AlFeGe [P4/nmm], +6.75% shear strain between [110] and [001]
functional: PBEsol
density of states within about 0.2 eV of the Fermi level: 0.627 states/eV per atom
energy relative to the unstrained cell: 12.10 meV/atom
shear stress: 4.146 GPa

Ga₄InSb₃Te₃ [Pmm2]
functional: PET-OMat-S (machine-learned potential)
formation energy: -0.20 eV/atom

GeMoO₂ [R-3m]
functional: WC
mean Fermi velocity: 6.175 10⁵ m/s

ScV₁₀Zr [C2/m]
functional: PBEsol
formation energy: 0.17 eV/atom

BiHgLiMg [F-43m]
functional: PBEsol
volume: 22.1 Å³/atom

AlH₆KLiNa [F-43m]
functional: LDA
calculated band gap: 2.13 eV

BaPt₂Y [P4/mmm]
functional: HSE06
formation energy: -1.06 eV/atom

ordered CuGa₀.₅In₁.₅ [P-4m2]
functional: PBEsol
lowest optical phonon at the zone centre (negative if imaginary): 67.64 cm⁻¹
resistivity from phonons at 300 K (in the basal plane): 6.070 μΩ cm
resistivity from phonons at 300 K (along c): 6.414 μΩ cm
electron-phonon coupling constant λ: 0.365
electrons' mean free path at 300 K: 15.69 nm

BrIORb₄ [I4mm], on the lattice of K4OBrI
functional: PBEsol
remark: without LO-TO splitting
highest zone-center phonon: 270 cm-1

CaY2Cu [P4/mmm]
functional: r2SCAN
formation energy: -0.06 eV/atom

Ga4BAs5 [I-4m2], -2% uniaxial strain along [100]
functional: r2SCAN
volume: 20.5 Å³/atom

Al₂PtRh [Cmmm]
functional: HSE06
transverse speed of sound in a polycrystal: 2.894 km/s
elastic Debye temperature: 402.5 K

FeHfS₂ [P-31m]
functional: optPBE-vdW
remark: not the ground state; doubtful: the cell and its end members may not have kept one structure
energy of mixing from HfS and FeS in the P63/mmc structure: -3.693 meV/atom

AuCu₂Ni [R3m]
functional: PBEsol
density of states within about 0.2 eV of the Fermi level: 0.573 states/eV per atom
mean Fermi velocity: 5.136 10⁵ m/s
spin polarisation near the Fermi level: -26.11 %
shear modulus (Hill average): 57.77 GPa
Young's modulus (Hill average): 156.5 GPa
elastic constant C11: 277.8 GPa

CuPtW [P4/nmm]
functional: PBEsol
volume: 14.0 Å³/atom

MnSi2 [P6422], on the lattice of VSi2
functional: PET-OMat-S (machine-learned potential)
lowest optical phonon at the zone centre (negative if imaginary): 120.2 cm⁻¹

Al₅TiY₄ [P4/mmm]
functional: PET-OMat-S (machine-learned potential)
elastic constant C44: 65.09 GPa
Poisson's ratio (Hill average): 0.299

CuLuO₂ [P6₃/mmc]
functional: r2SCAN
volume: 14.5 Å³/atom

MgPd₃Sc₂ [P4/mmm], at 2.5 GPa
functional: r2SCAN+SOC
calculated band gap: 0.00 eV

CaO₈SeZr₂ [Cmmm]
functional: MS-B86bl
remark: doubtful
electron effective mass: 0.73 m_e

CaIO₆RbSr [R3], at 10 GPa
functional: PBEsol
static dielectric constant: 9.3

SrAuZn2Ge [I4mm], on the lattice of CaAuZn2Ge
functional: WC
density of states within about 0.2 eV of the Fermi level: 0.302 states/eV per atom

β-molybdenum diboride
functional: PET-MAD-S 1.6 (machine-learned potential)
volume: 9.1 Å³/atom
expt.: MoB2 (P6/mmm): volume 8.27 Å³/atom (diffraction)

ordered Hg₀.₈Zn₀.₂Se₀.₄Te₀.₆ [R3m], -1% biaxial strain in the (11-20) plane
functional: Stillinger-Weber (force field)
remark: without LO-TO splitting
highest zone-center phonon: 292 cm-1

HfMgNiZn [F-43m]
functional: HSE06
bulk modulus: 110 GPa

GaRh₇ [Fm-3m], +0.8% uniaxial strain along [001]
functional: HSE06
volume: 13.6 Å³/atom

ordered Mg₀.₅Zn₀.₅S₀.₇₅Se₀.₂₅ [Pm], +1.6% uniaxial strain along [010], other dimensions held
functional: PBEsol
static dielectric constant: 8.2

As₂EuMg₂ [P-3m1], -1.5% biaxial strain in the (0001) plane, other dimensions held
functional: HSE06
remark: doubtful
calculated band gap: 1.05 eV

Ge₂TaTi [P2/m]
functional: HSE06
density of states within about 0.2 eV of the Fermi level: 0.391 states/eV per atom
mean Fermi velocity: 5.389 10⁵ m/s

Ru₁₀TaTi [Imm2]
functional: r2SCAN
mean distance from Ti to its 12 nearest neighbours: 2.718 Å

ordered InAs₀.₅Sb₀.₅ [R-3m]
functional: r2SCAN
bulk modulus: 62 GPa

SSb₂Se₂ [C2/m]
functional: evGW0@r2SCAN
remark: doubtful: the gap is so narrow that the bands may be crossed or inverted
calculated band gap: 0.13 eV
expt.: SSb2Se2 (alloy, Pnma): band gap 1.25 eV (nanostructure, optical absorption)